Calculations on Ta2O5 (tantalum(V) oxide) (Pmmn) with r2SCAN yield a theoretical minimum direct band gap of 3.405 eV. Experimentally, Ta2O5 (Amm2) has a band gap of 4.0 eV (powder, diffuse reflectance). With SCAN, we obtain for Cd3B2Ge3C2 (P-6m2) (pressure: 6 GPa) an electronic DOS in a window of about ±0.2 eV centered on the Fermi energy of 0.303 states/eV per atom. With PBEsol, we obtain for AlSc2InN4 (P4/mmm) an electron effective mass of 0.27 m_e. Calculations on a sheet of HfSeO with rVV10 (remark: doubtful) yield a CBM depth below vacuum of 2.72 eV. Calculations on tetragonal lead titanium oxide (P4mm) with HSE06 yield a theoretical minimum direct band gap of 3.517 eV. With r2SCAN+D3(BJ), we obtain for GeSSe (P3m1) a directionally averaged hole effective mass (harmonic mean) of 0.506 m_e. Calculations on InGa3N4 (Cm) with PET-OMAD-S+D3(BJ) (machine-learned potential) yield an average volume per atom of 12.2 A^3/atom. With PBEsol, we obtain for CrReS4 (P2/m) an electronic DOS in a window of about ±0.2 eV centered on the Fermi energy of 0.373 states/eV per atom. With LAK, we obtain for Ba2TiSnO6 (P4/mmm) an average volume per atom of 13.8 A^3/atom. Calculations on NbP (niobium phosphide) (P-6m2) (under biaxial strain of -0.75% in the (10-10) plane) with r2SCAN yield an average volume per atom of 15.8 A^3/atom. Calculations on Co3PdNi2 (P3m1) with MACE-MPA-0 (machine-learned potential) (remark: without LO-TO splitting) yield a maximum zone-center phonon frequency (no LO-TO splitting) of 257 1/cm. With r2SCAN, we obtain for CaSrTi2O6 (Pmm2) (-1% biaxial strain in the (001) plane) (remark: doubtful) a directionally averaged hole effective mass (harmonic mean) of 1.272 m_e. With HSE06@PBE, we obtain for GaAlO3 (R-3) ((0001) biaxial strain, ε_∥ = +1.6%, ε_⊥ = 0) a theoretical bandgap energy of 5.09 eV. Measurements on GaAlO3 (alloy, R-3c) find a band gap of 6.45 eV (film, XPS energy-loss onset). With PBE, we obtain for argutite (germanium oxide) ((001) biaxial strain, ε_∥ = +3%, ε_⊥ = 0) a theoretical minimum direct band gap of 0.768 eV. Experiment gives unstrained GeO2 (rutile, P42/mnm) a band gap of 4.68 eV (10 K, optical absorption). With LDA, we obtain for delta-TaN (Fm-3m) (remark: doubtful: it includes the strain energy of another functional's geometry) a ΔH_f of -1.52 eV/atom. Experimentally, TaN (phase not stated) has a formation enthalpy of -252.3 kJ/mol (298 K). With PBE, we obtain for YScAlN3 (P3m1) (under biaxial strain of +1.5% in the (0001) plane) (remark: without LO-TO splitting) a maximum zone-center phonon frequency (no LO-TO splitting) of 632 1/cm. Calculations on ThCr2Si2-type LaCo2P2 (I4/mmm) (without spin polarization) with PBEsol yield an electronic DOS in a window of about ±0.4 eV centered on the Fermi energy of 0.801 states/eV per atom and a ΔE vs. the FM-initialized calculation of 4.26 meV per Co atom. With PBEsol, we obtain for Pt2PdCoSi4 (Pm) an electronic DOS in a window of about ±0.2 eV centered on the Fermi energy of 0.276 states/eV per atom. Calculations on InScN2 (P3m1) with PBEsol yield a ΔH_f of -0.88 eV/atom. Calculations on spinel CuCr4FeS8 with PBE yield an a-axis length of 9.877 Å, a D_calc of 4.025 g/cm3 and a mean nearest-neighbour (NN) spacing of 2.304 Å. Experimentally, CuCr4FeS8 (F-43m) has a = 9.901 Å (spinel, powder, ordered tetrahedral cations). With LDA, we obtain for Pt4PdNi3Si8 (Pm) (under biaxial strain of -0.8% in the (001) plane) an a-axis length of 5.350 Å, a b of 3.427 Å, a length of lattice vector c of 11.71 Å, a D_calc of 9.959 g/cm3, a mean nearest-neighbour (NN) spacing of 2.333 Å and a minimum first-shell distance around Ni of 2.273 Å. Calculations on alpha-lead tetrafluorostannate (P4/nmm) with rev-vdW-DF2 yield an a-axis length of 4.369 Å, a length of lattice vector c of 10.19 Å, a D_calc of 6.864 g/cm3 and a mean nearest-neighbour (NN) spacing of 2.300 Å. As measured, PbSnF4 (P4/nmm) has a = 4.22, c = 11.415 Å (tetragonal) and a density of 6.57 g/cm³ (tetragonal, X-ray density). Calculations on KF (Fm-3m) (+3.6% biaxial strain in the (111) plane) with PBEsol+D3(BJ) yield a strain-induced change in total energy of 7.665 meV per atom and a ⟨σ_∥⟩ (tension positive) of 1.817 GPa. With PBE, we obtain for ReMoO6 (P4/mmm) an electronic DOS in a window of about ±0.2 eV centered on the Fermi energy of 0.165 states/eV per atom.